formula & symmetry & method & remark & result & experiment \\
\hline
cubic BaSnO3 & Pm-3m & PBEsol & - & shear modulus (Hill average) 97.75 GPa; Young's modulus (Hill average) 241.1 GPa; elastic constant C11 281.6 GPa; elastic constant C12 84.85 GPa; elastic constant C44 97.33 GPa & shear modulus 99.9 GPa (ceramic, 298 K, 95% dense), Young's modulus 244 GPa (cubic, ceramic, 298 K, about 95% dense) \\
ordered Ba$_{0.5}$Sr$_{0.5}$Si$_2$ & C222$_1$, orthorhombic & PET-MAD-S 1.6 (machine-learned potential) & - & shear modulus (Hill average) 30.68 GPa; Young's modulus (Hill average) 77.84 GPa; energy of mixing from BaSi2 and SrSi2 in the P4332 structure 1.808 meV/atom; Poisson's ratio (Hill average) 0.269; longitudinal speed of sound in a polycrystal 5.025 km/s; transverse speed of sound in a polycrystal 2.826 km/s & - \\
La$_2$LuScO$_6$ & R3, rhombohedral & SevenNet-l3i5 (machine-learned potential) & - & shear modulus (Hill average) 51.51 GPa; Young's modulus (Hill average) 132.6 GPa; elastic constant C11 210.4 GPa; elastic constant C12 89.03 GPa; elastic constant C13 53.54 GPa; elastic constant C33 147.1 GPa & - \\
Ti$_2$PtNiSi$_4$ & Pm, monoclinic & SevenNet-0 (machine-learned potential) & - & shear modulus (Hill average) 42.47 GPa; Young's modulus (Hill average) 116.4 GPa & - \\
SiC$_3$ & P$\bar{4}$m2, tetragonal & PET-OMat-S (machine-learned potential) & - & shear modulus (Hill average) 242.6 GPa; Young's modulus (Hill average) 556.7 GPa; Poisson's ratio (Hill average) 0.147; longitudinal speed of sound in a polycrystal 13.36 km/s; transverse speed of sound in a polycrystal 8.593 km/s; elastic Debye temperature 1399 K & - \\
Fe$_3$CoPt$_5$Ni$_3$ & P2/m, monoclinic & EAM (force field) & - & shear modulus (Hill average) 50.45 GPa; Young's modulus (Hill average) 139.7 GPa & - \\
InGa$_3$P$_2$As$_2$ & Fmm2, orthorhombic & GFN1-xTB (tight binding) & - & shear modulus (Hill average) 31.58 GPa; Young's modulus (Hill average) 81.82 GPa; energy of mixing from In2PAs and Ga2PAs in the P-4m2 structure -127.9 meV/atom; Poisson's ratio (Hill average) 0.295; Vickers hardness (empirical estimate) 4.769 GPa; longitudinal speed of sound in a polycrystal 4.802 km/s & - \\
HfZrTi2Ge4Si4 & C2 & PET-OMAD-S (machine-learned potential) & - & shear modulus (Hill average) 85.85 GPa; Young's modulus (Hill average) 208.9 GPa; highest zone-centre vibration of the computed cell 365.2 cm⁻¹; energy of mixing from HfTiGe2Si2 and ZrTiGe2Si2 in the C2 structure -0.273 meV/atom & - \\
ordered Si$_{0.25}$Ge$_{0.75}$ & P$\bar{4}$m2, tetragonal & SevenNet-l3i5 (machine-learned potential) & - & shear modulus (Hill average) 33.36 GPa; Young's modulus (Hill average) 86.75 GPa; energy of mixing from Si and Ge in the Fd-3m structure 2.126 meV/atom; Poisson's ratio (Hill average) 0.300; longitudinal speed of sound in a polycrystal 5.110 km/s; transverse speed of sound in a polycrystal 2.730 km/s & - \\
Zn5SeTe4 & Imm2 & Stillinger-Weber (force field) & - & shear modulus (Hill average) 24.60 GPa; Young's modulus (Hill average) 65.09 GPa; Poisson's ratio (Hill average) 0.323; longitudinal speed of sound in a polycrystal 4.102 km/s; transverse speed of sound in a polycrystal 2.097 km/s; elastic Debye temperature 232.6 K & - \\
Hf$_2$GeN$_2$O$_3$ & Cmc2$_1$, orthorhombic & MACE-MPA-0+D3(BJ) (machine-learned potential) & - & shear modulus (Hill average) 67.09 GPa; Young's modulus (Hill average) 173.0 GPa; highest zone-centre vibration of the computed cell 686.5 cm⁻¹; Poisson's ratio (Hill average) 0.289; longitudinal speed of sound in a polycrystal 5.333 km/s; transverse speed of sound in a polycrystal 2.903 km/s & - \\
Zr$_2$Ti$_2$C$_3$N & R3m, rhombohedral & PET-OMat-S (machine-learned potential) & - & shear modulus (Hill average) 162.3 GPa; Young's modulus (Hill average) 393.6 GPa; elastic constant C11 444.3 GPa; elastic constant C12 120.4 GPa; elastic constant C13 123.0 GPa; elastic constant C33 431.6 GPa & - \\
MgCdZnO$_3$ & Cm, monoclinic & MACE-MPA-0 (machine-learned potential) & - & shear modulus (Hill average) 30.90 GPa; Young's modulus (Hill average) 84.18 GPa & - \\
KInGa$_2$ & Fm$\bar{3}$m, cubic & MACE-MPA-0 (machine-learned potential) & - & shear modulus (Hill average) 5.43 GPa; Young's modulus (Hill average) 15.19 GPa; elastic constant C11 38.73 GPa; elastic constant C12 17.76 GPa; elastic constant C44 3.38 GPa; highest zone-centre vibration of the computed cell 166.2 cm⁻¹ & - \\
HfTiC2 & P4/mmm & MACE-MPA-0 (machine-learned potential) & - & shear modulus (Hill average) 191.0 GPa; Young's modulus (Hill average) 454.7 GPa; elastic constant C11 498.3 GPa; elastic constant C12 147.0 GPa; elastic constant C13 94.39 GPa; elastic constant C33 535.7 GPa & - \\
Cs$_3$P$_2$Br$_4$Cl$_5$ & P1, triclinic & SevenNet-0 (machine-learned potential) & - & shear modulus (Hill average) 2.41 GPa; Young's modulus (Hill average) 6.30 GPa; highest zone-centre vibration of the computed cell 418.8 cm⁻¹; energy of mixing from Cs3P2Cl9 and Cs3P2Br9 in the P-3m1 structure -13.86 meV/atom; Poisson's ratio (Hill average) 0.306; longitudinal speed of sound in a polycrystal 1.673 km/s & - \\
AlIn$_3$SbAs$_3$ & R3m, rhombohedral & MACE-MPA-0 (machine-learned potential) & - & shear modulus (Hill average) 21.84 GPa; Young's modulus (Hill average) 57.50 GPa; highest zone-centre vibration of the computed cell 306.8 cm⁻¹; energy of mixing from AlIn3As4 and AlIn3Sb4 in the P-43m structure 16.17 meV/atom; Poisson's ratio (Hill average) 0.317; Vickers hardness (empirical estimate) 3.298 GPa & - \\
Ga4AlInN6 & Cm & PET-MAD-S 1.6 (machine-learned potential) & - & shear modulus (Hill average) 99.45 GPa; Young's modulus (Hill average) 252.8 GPa; highest zone-centre vibration of the computed cell 739.0 cm⁻¹; energy of mixing from InGa5N6 and InAl5N6 in the Cm structure 6.067 meV/atom & - \\
Hg2ZnS3 & Imm2 & PET-MAD-S 1.6 (machine-learned potential) & - & shear modulus (Hill average) 18.65 GPa; Young's modulus (Hill average) 50.71 GPa; highest zone-centre vibration of the computed cell 307.3 cm⁻¹; Poisson's ratio (Hill average) 0.360; longitudinal speed of sound in a polycrystal 3.600 km/s; transverse speed of sound in a polycrystal 1.685 km/s & - \\
Sn & I4/mmm & r2SCAN & - & shear modulus (Hill average) 20.02 GPa; Young's modulus (Hill average) 51.33 GPa; elastic constant C11 61.25 GPa; elastic constant C12 28.73 GPa; elastic constant C13 23.82 GPa; elastic constant C33 79.31 GPa & Sn (I41/amd): Young's modulus 45 GPa (approximate); Sn (β (tetragonal), I41/amd): shear modulus 20.6 GPa \\
cubic perovskite barium zirconate & - & rigid-ion Morse (force field) & - & shear modulus (Hill average) 104.3 GPa; Young's modulus (Hill average) 262.3 GPa; elastic constant C11 375.9 GPa; elastic constant C12 82.81 GPa; elastic constant C44 82.80 GPa; Poisson's ratio (Hill average) 0.258 & shear modulus 103 GPa, Young's modulus 240.5 GPa (polycrystal, 96% dense, 298 K), Poisson's ratio 0.237 (polycrystal, 96% dense, 298 K) \\
In4P2AsSb & Pmm2 & PET-MAD-S 1.6+D3(BJ) (machine-learned potential) & - & shear modulus (Hill average) 25.58 GPa; Young's modulus (Hill average) 66.95 GPa; Poisson's ratio (Hill average) 0.309; Vickers hardness (empirical estimate) 3.863 GPa; longitudinal speed of sound in a polycrystal 4.172 km/s; transverse speed of sound in a polycrystal 2.195 km/s & - \\
zinc-blende gallium antimonide & - & PBEsol & doubtful: the smearing may have much effect on the result & shear modulus (Hill average) 29.04 GPa; Young's modulus (Hill average) 72.18 GPa; elastic constant C11 74.76 GPa; elastic constant C12 32.84 GPa; elastic constant C44 36.12 GPa; Poisson's ratio (Hill average) 0.243 & shear modulus 34.2 GPa (isotropic average of measured elastic constants), Young's modulus 85 GPa (polycrystal, 298 K), C11 88.5 GPa (cubic, 298 K), C12 40.23 GPa (cubic), C44 43.3 GPa (single crystal, 298 K, adiabatic), Poisson's ratio 0.3 (sphalerite) \\
NaBiTiSnO$_6$ & R3, rhombohedral & MACE-MPA-0 (machine-learned potential) & - & shear modulus (Hill average) 65.97 GPa; Young's modulus (Hill average) 168.0 GPa; elastic constant C11 232.9 GPa; elastic constant C12 105.1 GPa; elastic constant C13 67.61 GPa; elastic constant C33 184.0 GPa & - \\
Ga5PN3As & Cm & PET-MAD-S 1.6 (machine-learned potential) & - & shear modulus (Hill average) 68.39 GPa; Young's modulus (Hill average) 172.8 GPa; highest zone-centre vibration of the computed cell 597.8 cm⁻¹; energy of mixing from Ga5P4As and Ga5N4As in the Cm structure 101.2 meV/atom; Poisson's ratio (Hill average) 0.264; Vickers hardness (empirical estimate) 10.33 GPa & - \\
perovskite magnesium metagermanate & - & PBEsol & - & shear modulus (Hill average) 114.8 GPa; Young's modulus (Hill average) 288.1 GPa; Poisson's ratio (Hill average) 0.255; longitudinal speed of sound in a polycrystal 8.212 km/s; transverse speed of sound in a polycrystal 4.712 km/s & MgGeO3 (ilmenite structure, R-3): longitudinal speed of sound 7.97 km/s (polycrystal), transverse speed of sound 4.21 km/s (polycrystal) \\
rock-salt tin(II) telluride & - & PBE & - & shear modulus (Hill average) 27.64 GPa; Young's modulus (Hill average) 67.64 GPa; elastic constant C11 115.1 GPa; elastic constant C12 3.62 GPa; elastic constant C44 16.56 GPa; Poisson's ratio (Hill average) 0.224 & shear modulus 20.8 GPa (isotropic average of measured elastic constants), Young's modulus 51.2 GPa (ultrasonic pulse echo), C11 112.5 GPa (298 K), C12 7.5 GPa (298 K), C44 11.72 GPa (298 K), Poisson's ratio 0.3 (ultrasonic pulse echo) \\
CrPtTe2 & P-3m1 & PET-OMat-S (machine-learned potential) & - & shear modulus (Hill average) 14.21 GPa; Young's modulus (Hill average) 40.21 GPa; elastic constant C11 113.7 GPa; elastic constant C12 70.35 GPa; elastic constant C13 54.70 GPa; elastic constant C33 120.2 GPa & - \\
Ga$_3$AlN$_2$P$_2$ & Cm, monoclinic & PET-MAD-S 1.6+D3(BJ) (machine-learned potential) & - & shear modulus (Hill average) 71.54 GPa; Young's modulus (Hill average) 179.3 GPa; Poisson's ratio (Hill average) 0.253; Vickers hardness (empirical estimate) 10.80 GPa; longitudinal speed of sound in a polycrystal 6.949 km/s; transverse speed of sound in a polycrystal 3.995 km/s & - \\
GaAlPSb & R3m & PET-OMat-S (machine-learned potential) & - & shear modulus (Hill average) 33.73 GPa; Young's modulus (Hill average) 84.80 GPa; elastic constant C11 111.2 GPa; elastic constant C12 34.95 GPa; elastic constant C13 27.38 GPa; elastic constant C33 121.4 GPa & - \\
NaLiCr$_2$F$_8$ & Immm, orthorhombic & PBEsol & - & shear modulus (Hill average) 25.05 GPa; Young's modulus (Hill average) 63.97 GPa; highest zone-centre vibration of the computed cell 565.1 cm⁻¹; largest spin moment on one atom 2.315 μB; energy of mixing from LiCrF4 and NaCrF4 in the P2/m structure 9.406 meV/atom & - \\
ordered Ta$_{0.5}$Nb$_{0.5}$Te$_4$ & P422, tetragonal & PET-MAD-S 1.6 (machine-learned potential) & - & shear modulus (Hill average) 19.14 GPa; Young's modulus (Hill average) 46.97 GPa; elastic constant C11 70.73 GPa; elastic constant C12 8.22 GPa; elastic constant C13 5.36 GPa; elastic constant C33 79.01 GPa & - \\